| Crystal | Space group | System | Method | Remark | Result | experiment |
|---|---|---|---|---|---|---|
| ordered CdS0.75Te0.25 | No. 156 | - | PBEsol+D3 | - | softest optical mode frequency at q = 0 (negative if unstable) 18.60 cm⁻¹ | - |
| AlCa2AsO6 | No. 225 | at 6 GPa | GGA-PBE | - | electron band mass 0.35 m_0 | - |
| ordered CdSe0.5Te0.5 | No. 115 | -0.8% biaxial strain in the (001) plane | GGA-PBEsol | - | average volume per atom 31.0 Å^3/atom | - |
| NbTiHfN3 | No. 156 | -2.4% biaxial strain in the (0001) plane | r²SCAN | - | calculated E_gap 0.00 eV | - |
| Be2MgP2 | No. 164 | -0.8% uniaxial strain along [11-20] | HSE06@PBE | - | calculated lowest direct bandgap 3.541 eV | - |
| GaSc5N6 | No. 12 | - | GGA-PBEsol | - | ΔE_f -1.72 eV/atom | - |
| ordered Ga0.6Al0.4Sb | No. 160 | +3% uniaxial strain along [1-100] | LDA | - | average volume per atom 28.5 Å^3/atom | - |
| rock salt ZnO | No. 225 | - | r²SCAN | - | calculated lowest direct bandgap 3.005 eV | ZnO (P63mc): band gap = 3.37 eV (300 K) |
| Al5Ga2BN8 | No. 156 | on the lattice of In2Al5BN8 | GGA-PBE | - | calculated lowest direct bandgap 2.204 eV | - |
| ordered Sc0.5In0.5N | No. 123 | - | MACE-MPA-0 (machine-learned potential) | - | polycrystalline shear modulus in the Voigt-Reuss-Hill approximation 115.4 GPa; VRH Young's modulus 285.4 GPa; single-crystal elastic constant C11 362.9 GPa; single-crystal elastic constant C12 75.88 GPa; single-crystal elastic constant C13 110.8 GPa; single-crystal elastic constant C33 307.0 GPa | - |
| Li6TeO6 | R-3 | +1.2% biaxial strain in the (0001) plane | GLLB-SC | doubtful | direction-averaged hole mass m_h (harmonic mean) 6.585 m_0 | - |
| Si2CO6 | C222 | - | r²SCAN+D3(BJ) | doubtful: it includes the strain energy of another functional's geometry | ΔE_f -2.28 eV/atom | - |
| Fe4C2AsCl | No. 187 | - | SevenNet-0 (machine-learned potential) | without LO-TO splitting | highest phonon wavenumber at q = 0 (without LO–TO splitting) 512 cm⁻¹ | - |
| Cd2CaP2 | No. 164 | +1% biaxial strain in the (0001) plane | HSE06@PBE | - | calculated E_gap 1.60 eV | unstrained Cd2CaP2 (P-3m1): band gap = 1.58 eV (powder, photoluminescence) |
| ScTaO4 | Pnc2 | - | SevenNet-l3i5 (machine-learned potential) | - | polycrystalline shear modulus in the Voigt-Reuss-Hill approximation 67.28 GPa; VRH Young's modulus 177.3 GPa; polycrystalline Poisson's ratio ν (Hill average) 0.318; polycrystalline longitudinal elastic wave velocity v_l 6.129 km s⁻¹; speed of sound (shear waves, polycrystal) 3.168 km s⁻¹; Debye temperature derived from elastic moduli 461.6 K | - |
| ordered Sn0.25Si0.75 | No. 160 | - | SevenNet-0 (machine-learned potential) | - | average volume per atom 23.4 Å^3/atom | - |
| NbLi7As4 | No. 15 | - | GGA-PBEsol | - | electron band mass 0.82 m_0 | - |
| ordered WSe1.25Te0.75 | No. 8 | +1.5% uniaxial strain along [001], other dimensions held | PBE+D3(BJ) | - | direction-averaged hole mass m_h (harmonic mean) 0.976 m_0; ΔE vs. the undeformed cell 2.549 meV atom⁻¹; uniaxial stress (+ tensile, − compressive) 2.477 GPa | - |
| cuprite (Cu2O) | - | - | WC | - | average volume per atom 12.7 Å^3/atom | volume = 12.96 Å³/atom (diffraction) |
| W3TaSi8 | No. 71 | - | r²SCAN | - | average volume per atom 13.7 Å^3/atom | - |
| AlBN2 | No. 187 | at 2 GPa | PBE+D3(BJ) | doubtful | softest optical mode frequency at q = 0 (negative if unstable) -142.6 cm⁻¹ | - |
| zinc blende InN | - | +3% biaxial strain in the (111) plane | GFN1-xTB (tight binding) | without LO-TO splitting | highest phonon wavenumber at q = 0 (without LO–TO splitting) 415 cm⁻¹ | InN (F-43m): highest zone-centre phonon = 457 cm⁻¹ (film, Raman scattering) |
| beta-Si3N4 | P63/m | +4.5% shear strain between [1-100] and [11-20] | GGA-PBE | - | direction-averaged hole mass m_h (harmonic mean) 1.047 m_0; ΔE vs. the undeformed cell 7.369 meV atom⁻¹; τ 4.920 GPa | - |
| zinc blende CdTe | No. 216 | +2.4% biaxial strain in the (001) plane | GGA-PBE | without LO-TO splitting | highest phonon wavenumber at q = 0 (without LO–TO splitting) 128 cm⁻¹ | unstrained CdTe (F-43m): highest zone-centre phonon = 141 cm⁻¹ (Raman scattering) |
| TiHfPb2O6 | No. 123 | - | GGA-PBE | doubtful | electron band mass 0.76 m_0 | - |
| SmSI-type HfNCl | - | +0.8% biaxial strain in the (0001) plane | PBE+D3(BJ) | - | a 3.603 Å; cell length c 27.50 Å; theoretical density 7.346 g/cc; mean nearest-neighbour (NN) spacing 2.333 Å; minimum first-shell coordination distance d_min of Hf 2.125 Å; longest center-to-vertex distance in the Hf coordination polyhedron 2.151 Å | unstrained HfNCl (beta (SmSI-type), R-3m): a = 3.58, c = 27.71 Å (hexagonal setting, powder XRD) |
| Li3Al5 | P2/m | - | r²SCAN | - | average distance from the Li site to its 12 nearest neighbors 2.830 Å | - |
| CdPbSeTe | No. 160 | - | PET-OMat-S (machine-learned potential) | doubtful: it includes the strain energy of another functional's geometry | ΔE_f -0.27 eV/atom | - |
| ordered Cd0.5Hg0.5Se | No. 156 | +2.4% uniaxial strain along [1-100], other dimensions held | optB88-vdW | - | ΔE vs. the undeformed cell 3.269 meV atom⁻¹; uniaxial stress (+ tensile, − compressive) 1.410 GPa | - |
| MgGeSb2 | No. 33 | - | GGA-PBE | doubtful: the gap is so narrow that the bands may be inverted | direction-averaged hole mass m_h (harmonic mean) 0.074 m_0 | - |
| Sn2PbBaO6 | No. 107 | - | HSE06 | - | calculated lowest direct bandgap 2.706 eV | - |
| TiSnPb2O6 | No. 38 | - | LAK | - | calculated E_gap 2.79 eV | - |